Computed values

Crystal & Space group & System & lab value & Method & Mean atomic volume [Å³/atom] \\
\hline
InGaAlP₃ & P3m1 & - & - & revTPSS & 22 \\
IrSe₂ & P3̄m1 & (0001) biaxial strain, ε = +2.4% & unstrained IrSe2 (Pnma): volume = 19.35 Å³/atom (diffraction) & PBE+D3(BJ) & 20 \\